Calculated properties

- Ca2MgNAs [P4/mmm]: PBEsol (remark: without LO-TO splitting) highest phonon wavenumber at q = 0 (without LO–TO splitting) 546 cm-1
- Mo2PtSnS8 [P-6m2]: rVV10 (remark: without LO-TO splitting) highest phonon wavenumber at q = 0 (without LO–TO splitting) 409 cm-1
- ZnNb2B6 [P6/mmm]: BEEF-vdW (remark: without LO-TO splitting) highest phonon wavenumber at q = 0 (without LO–TO splitting) 856 cm-1
- SiTe [Cmc21]: r2SCAN+D3(BJ) (remark: without LO-TO splitting) highest phonon wavenumber at q = 0 (without LO–TO splitting) 508 cm-1
- In3Ga5P8 [P3m1]: MACE-MPA-0 (machine-learned potential) (remark: without LO-TO splitting) highest phonon wavenumber at q = 0 (without LO–TO splitting) 356 cm-1
- SnNaAs [P63mc]: PET-OMat-S+D3(BJ) (machine-learned potential) (remark: without LO-TO splitting) highest phonon wavenumber at q = 0 (without LO–TO splitting) 214 cm-1
- Ta4Ti [R-3m], -3.6% equibiaxial strain in (0001): HISS (remark: without LO-TO splitting) highest phonon wavenumber at q = 0 (without LO–TO splitting) 193 cm-1
- RuW5 [Cmmm]: PET-OMat-S (machine-learned potential) (remark: without LO-TO splitting) highest phonon wavenumber at q = 0 (without LO–TO splitting) 201 cm-1
- Au2RhSc [P4/mmm], ε = +3% along [110], all other strain components zero: r²SCAN (remark: without LO-TO splitting) highest phonon wavenumber at q = 0 (without LO–TO splitting) 211 cm-1
- V2Se3Te [P-6m2], constrained to the Mo2Se3Te lattice: r2SCAN+D3(BJ) (remark: without LO-TO splitting) highest phonon wavenumber at q = 0 (without LO–TO splitting) 354 cm-1
- As2Se3 [P-3m1], +0.8% biaxial strain in the (0001) plane: rVV10 (remark: without LO-TO splitting) highest phonon wavenumber at q = 0 (without LO–TO splitting) 231 cm-1
- AgIrCu [P4/nmm]: PET-OMat-S (machine-learned potential) (remark: without LO-TO splitting) highest phonon wavenumber at q = 0 (without LO–TO splitting) 235 cm-1
- HfLi2I6 [R-3]: HSE06+D3 (remark: without LO-TO splitting) highest phonon wavenumber at q = 0 (without LO–TO splitting) 238 cm-1
- CaBi2O6 [P-31m]: r²SCAN (remark: without LO-TO splitting) highest phonon wavenumber at q = 0 (without LO–TO splitting) 578 cm-1
- ScAlN2 [P4/mmm]: PET-MAD-S 1.6 (machine-learned potential) (remark: without LO-TO splitting) highest phonon wavenumber at q = 0 (without LO–TO splitting) 651 cm-1
- InGaSb2 [Pmm2]: PBEsol (remark: without LO-TO splitting) highest phonon wavenumber at q = 0 (without LO–TO splitting) 157 cm-1
- D03 Fe3Ge, uniaxially strained by +2.4% along [111]: r²SCAN (remark: without LO-TO splitting) highest phonon wavenumber at q = 0 (without LO–TO splitting) 285 cm-1
- SiSSe [C2/m], -1.5% equibiaxial strain in (001): r2SCAN+D3(BJ) (remark: without LO-TO splitting) highest phonon wavenumber at q = 0 (without LO–TO splitting) 584 cm-1
- Ni2SrSi2 [I4/mmm]: MACE-MPA-0 (machine-learned potential) (remark: without LO-TO splitting) highest phonon wavenumber at q = 0 (without LO–TO splitting) 290 cm-1
- orthorhombic ruthenium diboride, +0.5% equibiaxial strain in (100): PBEsol (remark: without LO-TO splitting) highest phonon wavenumber at q = 0 (without LO–TO splitting) 832 cm-1
- PbIn2GeTe2 [Cm], +1% equibiaxial strain in (001): r2SCAN+rVV10 (remark: without LO-TO splitting) highest phonon wavenumber at q = 0 (without LO–TO splitting) 226 cm-1
- TaNbCo4Al6 [I4/mmm], -1% biaxial strain in the (100) plane: PET-OMAD-S (machine-learned potential) (remark: without LO-TO splitting) highest phonon wavenumber at q = 0 (without LO–TO splitting) 399 cm-1
- ZrZn2O4 [Fd-3m]: PET-MAD-S 1.6 (machine-learned potential) (remark: without LO-TO splitting) highest phonon wavenumber at q = 0 (without LO–TO splitting) 761 cm-1
- Ru3Ti2Sb2 [R3m]: PBEsol (remark: without LO-TO splitting) highest phonon wavenumber at q = 0 (without LO–TO splitting) 265 cm-1
- GaScF6 [Fm-3m]: PET-MAD-S 1.6 (machine-learned potential) (remark: without LO-TO splitting) highest phonon wavenumber at q = 0 (without LO–TO splitting) 672 cm-1
- HgCd3S2Se2 [R3m], +1% equibiaxial strain in (10-10): PET-MAD-S 1.6 (machine-learned potential) (remark: without LO-TO splitting) highest phonon wavenumber at q = 0 (without LO–TO splitting) 277 cm-1
- CdPt4Ba [F-43m], +1% equibiaxial strain in (001): PBEsol (remark: without LO-TO splitting) highest phonon wavenumber at q = 0 (without LO–TO splitting) 202 cm-1
- InS (indium(II) sulfide) [R-3m]: r2SCAN+D3(BJ) (remark: without LO-TO splitting) highest phonon wavenumber at q = 0 (without LO–TO splitting) 296 cm-1; vs experimental value: InS (Pnnm): highest zone-centre phonon = 317.6 cm⁻¹ (single crystal, 300 K, Raman scattering)
- AlGaN2 [R3m]: r²SCAN (remark: without LO-TO splitting) highest phonon wavenumber at q = 0 (without LO–TO splitting) 801 cm-1
- GaBAs2 [R3m]: HSE06 (remark: without LO-TO splitting) highest phonon wavenumber at q = 0 (without LO–TO splitting) 663 cm-1
- Al2PdIr2FeTi2 [P-4m2], -1% equibiaxial strain in (001): r²SCAN (remark: without LO-TO splitting) highest phonon wavenumber at q = 0 (without LO–TO splitting) 350 cm-1
- Cd2Hg2SSeTe2 [Cmm2]: r²SCAN (remark: without LO-TO splitting) highest phonon wavenumber at q = 0 (without LO–TO splitting) 246 cm-1